First-principles data

Au1 Ge2 In2 Pt1 (space group R-3m), ε_[11-20] = -1.6%, uniaxial / PBE / mean atomic volume 22.0 Å^3/atom
Mg3 O5 Zn2 (space group R-3m), under 8 GPa pressure / HSE06 / computed energy gap 4.31 eV
Al2 Ni1 Ta1 (space group I4/mmm) / PET-OMat-S (machine-learned potential) / c44 33.07 GPa / νH 0.408 / polycrystalline longitudinal elastic wave velocity vl 4.627 km/s / polycrystalline shear wave velocity 1.827 km/s / Debye temperature derived from elastic moduli 250.8 K
Mg1 Ni3 O4 (space group Pm-3n) / PBE / mean atomic volume 9.5 Å^3/atom
Mg1 O2 Zn1 (space group R-3m) / WC / B0 167 GPa
HgTe (space group P3221) / PBE (remark: without LO-TO splitting) / highest Γ-point phonon frequency 167 cm-1; vs experiment: HgTe (zinc blende, F-43m): highest zone-centre phonon = 116 cm⁻¹ (film, 1.5 K, resonant Raman scattering)
molybdenum diselenide, nanosheet / HSE06 / electron affinity 3.62 eV
Ti3TaNb2C6 (space group P2/m) / r2SCAN / unit-cell edge length a 5.396 Å / lattice parameter b 3.120 Å / c 7.640 Å / density ρ 7.518 g cm⁻³ / average nearest-neighbor distance ⟨dNN⟩ 2.178 Å / lattice angle β of the conventional cell 90.08 °